Calculated properties

Within hybrid DFT (HSE06), Gd3Sc5O12 (Ia-3d) is found to have a theoretical minimum vertical gap between the valence and conduction bands of 5.57 eV and a theoretical electronic band gap Eg with SOC included of 5.53 eV.

Within the Bethe-Salpeter equation (on r2SCAN's bands), scheelite-type CaSeO4 is found to have a BSE binding energy of the lowest singlet exciton of 1.482 eV, an E(S1) − E(T1) of 535.3 meV, an oscillator strength f of the lowest-energy bright exciton, maximized over light polarization of 0.6 per nm³, a total oscillator strength of the lowest bright exciton of 0.38 per nm³, an energy of the first non-dark singlet exciton relative to the lowest singlet of 145 meV and an energy separation from S1 to the first bright excitonic state of 145 meV.

Sb2TeSe2 (R-3m) was studied in a photodiode's simulation (drift-diffusion, with HSE06's gap and AMSET on r2SCAN's bands), where its photodiode f_3dB equals 4.09 GHz, its product of 3 dB bandwidth and QE equals 4.09 GHz, its saturation current density J_sat equals 4139.2 A/cm² and its quantum efficiency under 780 nm illumination equals 100 %.

K3NbO(AsO4)2 (Pnma, #62) was studied in r2SCANh, where its electronic dielectric constant equals 2.81, its wavenumber of the lowest optical phonon at the Γ point equals 13 cm^-1 and its highest phonon frequency at Γ with the non-analytical term correction equals 998 cm^-1.

Within DFT (r2SCAN), a (320)-oriented surface of CdGaSbS (Pca21, #29) is found to have a surface energy per unit area of 0.42 J/m2.

Within r2SCAN, with independent particles, YAgIn2 (I4/mmm, #139) is found to have an extinction coefficient k of the film at 365 nm of 2.83 and a film RI at 365 nm of 1.63.

Within Eliashberg theory (on r2SCAN's linear response, with PBEsol's spin-orbit correction), MgNi2Sn2 (Pmmn, #59) is found to have a linear specific heat coefficient γel (r2SCAN, incl. any SOC correction) of 5.45 mJ/(mol K²), an anisotropic Eliashberg Tc (r2SCAN, with any spin-orbit correction) of 0.0 K, an electron-phonon coupling constant λ of 0.27, a superconducting Tc within the isotropic approximation to Eliashberg theory of 0.0 K, a r2SCAN λ⟨ω²⟩ with spin-orbit correction where applied of 73 meV² and an α²F-weighted log-average phonon energy from r2SCAN, including any correction for SOC of 13.6 meV.

Zn2Ge3O8 (P4332) was studied in r2SCANh, where its theoretical minimum vertical gap between the valence and conduction bands equals 4.43 eV, its theoretical electronic band gap Eg with SOC included equals 4.39 eV, its crystallographic density Dx equals 5.76 g/cm3 and its energy above the lowest-energy combination of other phases equals 7 meV per atom. In the lab, it shows a density of 5.72 g/cm³ (ordered spinel, X-ray density).

Cs4ZnP2 (R-3m) was studied in r2SCAN+U, where its ΔEf equals -0.52 eV/atom.

Within DFT (r2SCAN), Pt3Si2 (Cmcm, #63) is found to have an intermediate principal plasma energy normalized to the largest of 0.66, a solar absorptance of a flat surface of 43 %, a visible light transmission (VLT) at 10 nm film thickness of 31 %, a plasmonic quality factor −ε1/ε2 at 633 nm of 0.10, a 633 nm reflectivity of 54 % and a polarization-dependent reflectance difference (633 nm) of 23 points.

Within G0W0 from r2SCAN (with r2SCAN's spin-orbit coupling added), BiNb2O6F (Imma, #74) is found to have a theoretical spin-orbit-corrected G0W0 minimum direct gap of 3.16 eV and a theoretical direct QP gap minus fundamental QP gap (G_0W_0, SOC included) of 0.03 eV.

BiBO3 (P21/c) was studied in r2SCANh, where its theoretical minimum vertical gap between the valence and conduction bands equals 4.44 eV, its crystallographic density Dx equals 6.80 g/cm3 and its energy above the lowest-energy combination of other phases equals 0 meV per atom.

Within DFT (r2SCAN), Mg3ZnS4 (Pmn21) is found to have a crystallographic density Dx of 2.53 g/cm3, an energy above the lowest-energy combination of other phases of 24 meV per atom and an energy of cohesion of 3.77 eV/atom.

Within DFT (r2SCAN), HfCuGa (P63/mmc, #194) is found to have an atomic volume of 15.9 Å^3/atom.

Within DFT (r2SCAN), Sc2IrIn (Fm-3m, #225) is found to have a r2SCAN resistivity of a square wire of width 8 nm at 300 K of 59.4 μΩ·cm.

LuZrN2 (R-3m, #166) was studied in Eliashberg theory (on r2SCAN's linear response, with PBEsol's spin-orbit correction), where its linear specific heat coefficient γel (r2SCAN, incl. any SOC correction) equals 3.37 mJ/(mol K²), its anisotropic Eliashberg Tc (r2SCAN, with any spin-orbit correction) equals 2.8 K, its electron-phonon coupling constant λ equals 0.50, its isotropic Eliashberg Tc (r2SCAN, SOC-corrected where applicable) equals 2.6 K, its relative spread of the superconducting gap over the Fermi surface (r2SCAN, with any SOC correction) equals 36 % and its clean-limit λL (r2SCAN, SOC-corrected where applicable) equals 38 nm.

pyrophyllite dehydroxylate (Al2Si4O11) was studied in r2SCAN+rVV10, where its modulus of elasticity in shear equals 38 GPa and its E equals 93 GPa.

Within hybrid DFT (HSE06), Tb2Ti2O5S2 (I4/mmm, #139) is found to have an atomic volume of 14.8 Å^3/atom. Measurements on it find a volume of 14.89 Å³/atom (diffraction).

Within DFT (r2SCAN), the (101) surface of GaAl2P3 (Cc) is found to have a surface energy per unit area of 1.00 J/m2.

Within Boltzmann equation in the hybrid HSE06, Mg2Sn3O8 (P63mc, #186) is found to have a relative coherence contribution to the lattice thermal conductivity at 300 K (BTE, HSE06) of 3.51 %, a lattice thermal conductivity anisotropy ratio κ_max/κ_min at 300 K (BTE, HSE06) of 2.05, a lowest directional lattice thermal conductivity at 300 K from the Boltzmann transport equation with HSE06 of 6.67 W m-1 K-1, a mean phonon Γ/ω (HSE06, 300 K) of 1.3 % and a HSE06-BTE ⟨κl⟩ at 300 K of 11.36 W m-1 K-1.

Within hybrid DFT (HSE06), MnVO4 (Cmcm, #63) is found to have a net magnetization of 0.00 μ_B/atom.

A (11-2)-oriented surface of Fe13Ge2 (P-1, #2) was studied in DFT (r2SCAN), where its vacuum work function equals 4.69 eV.

Within r2SCAN+U, Cu3SiO5 (C2/m) is found to have an atomic volume of 11.6 Å^3/atom.

Within isotropic Eliashberg theory in r2SCAN, LaIrSi3 (I4mm, #107) is found to have an isotropic Eliashberg Tc (r2SCAN) of 0.6 K. Experiment gives it a superconducting temperature of 0.72 K (from the heat capacity's jump, on a polycrystal).